DFT results

crystal; symmetry; case; functional; remark; result; lab value
intermetallic TiAu2In; Fm-3m, cubic; -; r2SCAN meta-GGA; doubtful: the average over energy may be far from the value at the Fermi level itself, and can even change the other way; density of states within about 0.2 eV of the Fermi level 0.512 states/eV per atom; -
PoCl; C2/m, monoclinic; (001)-plane biaxial strain: +2.25%; HSE06+D3(BJ); -; calculated smallest direct gap 0.964 eV; -
wurtzite ZnO; P63mc; +4.5% shear strain between [0001] and [1-100]; HSE06 hybrid DFT; -; calculated smallest direct gap 2.463 eV; unstrained ZnO (P63mc): band gap 3.37 eV (powder, 10 K, photoluminescence)
Na2La2Se3S; Cm, monoclinic; -; DFT (PBEsol); doubtful; hole mass (harmonic mean over directions) 1.314 m_e; -
intermetallic Mg2AuRh; Fm-3m, cubic; -; RPA@r²SCAN; -; formation energy -0.53 eV/atom; -
In5AlP4As2; P3m1; -; WC; doubtful: it includes the strain energy of another functional's geometry; formation energy -0.24 eV/atom; -
CaAsPN4; Cc; -; DFT (PBEsol); without LO-TO splitting; highest zone-center phonon frequency 1028 cm-1; -
WPdNi2; I-4m2; -; EAM (force field); without LO-TO splitting; highest zone-center phonon frequency 254 cm-1; -
SrFeOsO6 (strontium iron osmium oxide); P312, trigonal; -; AM05; doubtful; net magnetic moment 0.00 μB/atom; -
HfCrSi2C4; P3m1, trigonal; with the lattice vectors of HfMoSi2C4; TPSS; -; largest spin moment on one atom 2.006 μB; -
intermetallic Ti2Ru3Al; P4/mmm, tetragonal; (001)-plane biaxial strain: +1.2%; r2SCAN meta-GGA; without LO-TO splitting; highest zone-center phonon frequency 373 cm-1; -
AuAlF6 (gold aluminum fluoride); R-3, rhombohedral; -; SevenNet-0 (machine-learned potential); -; lowest optical phonon at the zone centre (negative if imaginary) -66.01 cm⁻¹; -
intermetallic TiRh4Al3; I4/mmm, tetragonal; -; MACE-MPA-0 (machine-learned potential); -; lowest optical phonon at the zone centre (negative if imaginary) 111.5 cm⁻¹; -
TiMoN2 (titanium molybdenum nitride); I41/amd, tetragonal; -; SevenNet-l3i5 (machine-learned potential); -; volume 10.0 Å³/atom; -
CaMgTe2 (calcium magnesium telluride); Cmcm, orthorhombic; -; LMBJ; -; calculated smallest direct gap 2.323 eV; -
ScInN2 (scandium indium nitride); Pmmn, orthorhombic; -; DFT-LDA; -; calculated smallest direct gap 1.842 eV; -
NaGeN; P63mc, hexagonal; -; r2SCAN meta-GGA; -; "mean lattice thermal conductivity at 300 K 24.27 W/(m K); lattice thermal conductivity across the c axis at 300 K 33.39 W/(m K); lattice thermal conductivity along the c axis at 300 K 6.037 W/(m K); mean lattice thermal conductivity at 300 K with a single isotope of each element 28.90 W/(m K)"; -
SiO2; Pbca; -; r²SCAN+SOC; -; volume 8.0 Å³/atom; SiO2 (P3221): volume 12.56 Å³/atom (298 K, diffraction)
intermetallic V5Ru; Cmmm, orthorhombic; -; DFT-LDA; doubtful: it includes the strain energy of another functional's geometry; formation energy -0.21 eV/atom; -
Ga5As4Sb; R3m, rhombohedral; -; HSEsol; -; calculated smallest direct gap 0.341 eV; -
La2Rh3Ge (lanthanum rhodium germanide); R-3m, rhombohedral; (0001)-plane biaxial strain: -1.5%; HSEsol; -; calculated band gap 0.00 eV; -
intermetallic Pd2NiIn4; R-3m, rhombohedral; -; HSE12s+SOC; -; volume 20.2 Å³/atom; -
intermetallic CoPtNi; Imm2, orthorhombic; -; DFT (PBEsol); -; bulk modulus 247 GPa; -
YHBrI; R3m, rhombohedral; -; HSE06+D3(BJ); -; calculated band gap 3.99 eV; -
RbIrF6 (rubidium iridium fluoride); R-3m, rhombohedral; with the lattice vectors of KIrF6; mTASK; -; net magnetic moment 0.25 μB/atom; -
Ta5WCN5; P3m1; -; r2SCAN meta-GGA; -; formation energy -0.99 eV/atom; -
BaLaNi2As2 (barium lanthanum nickel arsenide); P-3m1, trigonal; -; TPSS; -; density of states within about 0.2 eV of the Fermi level 0.433 states/eV per atom; -
intermetallic Ir2ZnAl; P4/mmm, tetragonal; -; HSE06 hybrid DFT; -; calculated band gap 0.00 eV; -
In2Al3As5 (indium aluminum arsenide); R-3m, rhombohedral; -; MACE-MPA-0 (machine-learned potential); without LO-TO splitting; highest zone-center phonon frequency 226 cm-1; -
Li2BaTe2 (lithium barium telluride); P-3m1, trigonal; -; WC; -; hole mass (harmonic mean over directions) 0.320 m_e; -
Zr3N2 (zirconium nitride); R-3m, rhombohedral; -; DFT-LDA; -; calculated band gap 0.00 eV; -
SrCuZnGa2; I-4m2; -; DFT (PBEsol); -; resistivity times mean free path, ρλ (along c) 11.56 10⁻¹⁶ Ω m²; -